Simulation summary

Compound	Space group	System	measured	Theory	Remark	Result
C32H26P2O4	P-1	-	-	HSE06+D3(BJ)	-	lowest optical phonon frequency at Γ (imaginary shown as negative) 38.51 cm-1
tetragonal Ge2LaPdPt	I-4m2, tetragonal	with the lattice vectors of CaPdPtGe2	-	HSE06 hybrid DFT	-	density of states within about 0.2 eV of the Fermi energy 0.419 states/eV per atom
tetragonal AgSc2	I4/mmm, tetragonal	-	-	DFT (PBEsol)	-	volume 21.0 Å3/atom
cubic CdLa3O	Pm-3m, cubic	with the lattice vectors of La3ZnO	-	DFT (PBEsol)	-	density of states within about 0.2 eV of the Fermi energy 0.683 states/eV per atom
orthorhombic Hg2SSe2Zn	Cmc21, orthorhombic	-	-	evGW0@r2SCAN	-	computed lowest direct bandgap 0.594 eV
rhombohedral As5Ga3In4N2	R3m, rhombohedral	-	-	r2SCAN meta-GGA	-	volume 22.3 Å3/atom
monoclinic Hf2La2O9Si	C2/m, monoclinic	with the lattice vectors of La2Ti2SiO9	-	HSE06 hybrid DFT	-	computed band gap 5.57 eV
orthorhombic LiS3Ta	Pnma, orthorhombic	-	-	r2SCAN meta-GGA	-	me* 0.65 mₑ
trigonal Al3As2B3Sb4	P3m1, trigonal	(0001) biaxial strain, ε = -2.4%	-	HSE06 hybrid DFT	-	density of states within about 0.4 eV of the Fermi energy 0.103 states/eV per atom; energy relative to the unstrained structure 13.42 meV/atom; average in-plane normal stress (+ tensile, − compressive) -4.178 GPa
orthorhombic Ca2In	Cmcm, orthorhombic	-	Ca2In (Pnma): volume 32.53 Å³/atom (diffraction)	r2SCAN meta-GGA	-	volume 33.0 Å3/atom
Ga2Al2NP3	P3m1	-	-	GFN1-xTB (tight binding)	-	isotropic shear modulus μ (Hill approximation) 35.02 GPa; Young's modulus (Voigt–Reuss–Hill average) 90.60 GPa; C11 126.7 GPa; C12 55.23 GPa; C13 39.04 GPa; C33 138.4 GPa
tetragonal Ge2HfTaZr2	P4mm, tetragonal	-	-	LAK	-	E_form -0.35 eV/atom
trigonal Ag2Co2In3Sb3	P3m1, trigonal	with the lattice vectors of In3Cu2Co2Sb3	-	PET-OMat-S (machine-learned potential)	-	isotropic shear modulus μ (Hill approximation) 28.23 GPa; Young's modulus (Voigt–Reuss–Hill average) 77.87 GPa; C11 136.5 GPa; C12 97.92 GPa; C13 89.20 GPa; C33 140.1 GPa
Sr3MoO6	C2/m	-2.25% uniaxial strain along [010]	-	evGW0@r2SCAN	-	computed lowest direct bandgap 4.489 eV
C2P2O6S2	C2/c	at 6 GPa	-	r2SCAN meta-GGA	doubtful	hole effective mass mh* harmonically averaged over directions 0.979 mₑ
tetragonal Al2CrMnRh4	P4/mmm, tetragonal	-	-	WC	-	net magnetic moment μ 0.88 Bohr magnetons per atom
monoclinic BrCa2N2	C2/c, monoclinic	(010) biaxial strain, ε = -1%	-	r2SCAN meta-GGA	-	energy relative to the unstrained structure 1.360 meV/atom; average in-plane normal stress (+ tensile, − compressive) -1.071 GPa
monoclinic C5Ca4FeNi2	C2/m, monoclinic	-	-	DFT-LDA	not the ground state	density of states within about 0.4 eV of the Fermi energy 0.459 states/eV per atom; degree of spin polarisation around EF -49.96 %; max. atomic spin moment ms 1.919 Bohr magnetons
tetragonal ScSi2	I41/amd, tetragonal	-	-	r2SCAN-L	-	density of states within about 0.2 eV of the Fermi energy 0.389 states/eV per atom
Cu6Se	R-3m	-	-	DFT (PBEsol)	-	volume 12.6 Å3/atom
Ti4GeC2P	P-6m2	-0.5% uniaxial strain along [11-20]	-	MS-B86bl	-	computed band gap 0.00 eV
rhombohedral Ni3Pu	R-3m, rhombohedral	-	a = 5, c = 24.35 Å (diffraction), density 11.8 g/cm³ (Ni3Pu type, rhombohedral, X-ray)	DFT (PBEsol)	-	lattice parameter along the a axis 4.857 Å; unit-cell edge length c 23.90 Å; mass density 12.86 g/cc; average nearest-neighbour interatomic distance 2.512 Å
trigonal Al2AsIn4P5	P3m1, trigonal	(0001) biaxial strain, ε = +1.6%	-	PET-OMAD-S (machine-learned potential)	-	energy relative to the unstrained structure 5.159 meV/atom; average in-plane normal stress (+ tensile, − compressive) 2.114 GPa
orthorhombic InLaMgZn2	F222, orthorhombic	I-4m2-ordered	-	TASK	-	density of states within about 0.4 eV of the Fermi energy 0.435 states/eV per atom
SrMoO3	Imma	+0.75% uniaxial strain along [001]	unstrained SrMoO3 (perovskite, Pm-3m): density 6.12 g/cm³ (from unit-cell volume)	DFT (PBEsol)	-	lattice parameter along the a axis 5.563 Å; b 7.889 Å; unit-cell edge length c 5.630 Å; mass density 6.226 g/cc; average nearest-neighbour interatomic distance 2.127 Å; minimum first-shell distance around Mo 1.974 Å
cubic BaCoH6Li	F-43m, cubic	-	-	M05	-	computed band gap 4.79 eV
trigonal O2Sc2Se	P-3m1, trigonal	-	-	r2SCAN meta-GGA	doubtful: it includes the strain energy of another functional's geometry	E_form -3.24 eV/atom
Ti5Nb	Amm2	-	-	PET-OMat-S (machine-learned potential)	-	volume 17.5 Å3/atom
RuCoCu2Al6	P3m1	-	-	HSE06 hybrid DFT	-	density of states within about 0.2 eV of the Fermi energy 0.266 states/eV per atom; isotropic shear modulus μ (Hill approximation) 80.21 GPa; Young's modulus (Voigt–Reuss–Hill average) 200.1 GPa; C11 232.0 GPa; C12 86.85 GPa; C13 66.90 GPa
tetragonal AuBa6In	I4/mmm, tetragonal	-	-	PET-MAD-S 1.6 (machine-learned potential)	without LO-TO splitting	highest phonon wavenumber at q = 0 (without LO–TO splitting) 102 cm-1
Cu3AuS2	R32	-	-	DFT (PBEsol)	-	volume 18.2 Å3/atom
rhombohedral Li6MoO6	R-3, rhombohedral	-	-	DFT (PBEsol)	-	lowest optical phonon frequency at Γ (imaginary shown as negative) 189.6 cm-1; direction-averaged optical dielectric constant 3.978; orientationally averaged refractive index in the long-wavelength limit 1.994; birefringence Δn (ne − no) -0.026